Simulation summary

DFT (PBEsol) predicts that Ba$_{2}$CaTi$_{3}$O$_{9}$ (P$\bar{3}$m1, #164) has a volume of 12.1 Å³/atom. DFT (PBE) gives Na2ZnSe2 (Ibam) (on the lattice of Na2ZnS2) a calculated band gap of 2.12 eV. Measurements on unstrained Na2ZnSe2 (Ibam) find a band gap of 2.9 eV (powder, diffuse reflectance). MACE-MPA-0 (machine-learned potential) gives Zn$_{2}$HfSnO$_{6}$ (R3, #146) a volume of 11.9 Å³/atom. DFT (PBEsol) gives ordered Sn$_{0.5}$Si$_{0.5}$O$_{2}$ (C2, #5) a mean electron mass of 0.65 m_e. DFT-LDA gives a sheet of SnSSe (remark: doubtful) an ionization energy of 6.18 eV. GFN1-xTB (tight binding) gives B1 SiC (uniaxial [111] strain of +1.2%) a volume of 9.3 Å³/atom. When unstrained SiC (51-layer polytype, R3m) is measured, the volume is 10.34 Å³/atom (diffraction). MACE-MPA-0 (machine-learned potential) predicts that Sr$_{2}$CuTl$_{2}$O$_{6}$ (Cmce, #64) (uniaxial [010] strain of -0.8%) has a volume of 15.1 Å³/atom. DFT-LDA predicts that SC16 GaAs (external pressure of 4 GPa) has a volume of 19.5 Å³/atom. In experiments on GaAs (F-43m) at ambient pressure, the volume is 22.59 Å³/atom (diffraction). DFT (PBEsol) predicts that K$_{2}$HfF$_{6}$ (C2/c, #15) (+1% isotropic strain within the (001) plane) has a longest distance from Hf to its first shell of neighbours of 2.191 Å and a strain normal to the (001) plane of -0.682 %. r2SCAN+D3(BJ)-ATM predicts that trigonal Mo₃ReS₅Se₃ (P3m1) has an energy of formation of -0.78 eV/atom. PBE+U gives K3GdO3 (C2/m) a largest spin moment on one atom of 6.850 μB. PBE+U gives CrMnSnO$_{6}$ (P4$_{2}$nm, #102) a calculated gap between filled and empty bands at the mesh's k-points, which can be wider than the band gap (0 if under 0.1 eV) of 0.56 eV. DFT (PBEsol) predicts that NbMn$_{2}$Al (Fm$\bar{3}$m, #225) has a density of states within about 0.2 eV of the Fermi level of 0.763 states/eV per atom, a mean Fermi velocity of 2.341 10⁵ m/s, a spin polarisation near the Fermi level of -92.94 % and a largest spin moment on one atom of 1.141 μB. DFT (PBEsol) gives AlGa2SbAs2 (P3m1) (+2% biaxial strain in the (10-10) plane) (remark: doubtful: the gap is so narrow that the bands may be crossed or inverted) a calculated band gap of 0.02 eV. MACE-MPA-0+D3(BJ) (machine-learned potential) gives beta-InSe (P6$_{3}$/mmc, #194) a shear modulus (Hill average) of 14.24 GPa, a Young's modulus (Hill average) of 36.85 GPa and an energy relative to the P-6m2 structure of -2.02 meV/atom. DFT (PBEsol) predicts that CrPt$_{2}$CoO$_{4}$ (P$\bar{1}$, #2) ((010) in-plane biaxial strain of +2.4%, no out-of-plane cell relaxation) (remark: doubtful) has an energy relative to the unstrained cell of 22.82 meV/atom. PBE0@PBE predicts that K2CdF2Cl2 (I4/mmm) has a calculated band gap of 5.65 eV. DFT-LDA gives Sc7CCl12 (R-3) (at 8 GPa) a density of states within about 0.4 eV of the Fermi level of 0.318 states/eV per atom. HSE06 hybrid DFT predicts that Sc2InGaSe6 (R3) (+1% biaxial strain in the (0001) plane) has a calculated smallest direct gap of 1.620 eV. DFT (PBEsol) gives SnZn$_{2}$O$_{3}$ (P6$_{3}$mc, #186) an energy of formation of -1.27 eV/atom. DFT (PBE) gives VHfCN (P4/mmm, #123) a volume of 10.8 Å³/atom. DFT (PBE) gives paraelectric SnPS$_{3}$ (+1.5% isotropic strain within the (001) plane) an energy relative to the unstrained cell of 0.898 meV/atom and a mean in-plane stress, positive in tension of 0.416 GPa. Stillinger-Weber (force field) gives ordered ZnS$_{0.5}$Te$_{0.5}$ (R3m, #160) an elastic constant C44 of 28.07 GPa, a Poisson's ratio (Hill average) of 0.330, a longitudinal speed of sound in a polycrystal of 5.379 km/s, a transverse speed of sound in a polycrystal of 2.710 km/s and an elastic Debye temperature of 312.4 K. HSE06@PBE predicts that h-BN (P6$_{3}$/mmc, #194) (-0.5% isotropic strain within the (0001) plane) has a calculated band gap of 4.86 eV. In experiments on unstrained BN (hexagonal (α-BN), P63/mmc), the band gap is 6.0 eV (approximate).